compound  symmetry  measured  functional  cell volume per atom [A^3/atom]
face-centered cubic iridium  -  volume 14.15 Å³/atom (diffraction)  PBE  14.5
Hf₂Ga  #140  volume 19.74 Å³/atom (diffraction)  PBE  19.8
BiSbI₆  #149  -  LDA  38.7
Ge2Bi2Te5  Cm  -  PET-OMAD-S (machine-learned potential)  31.3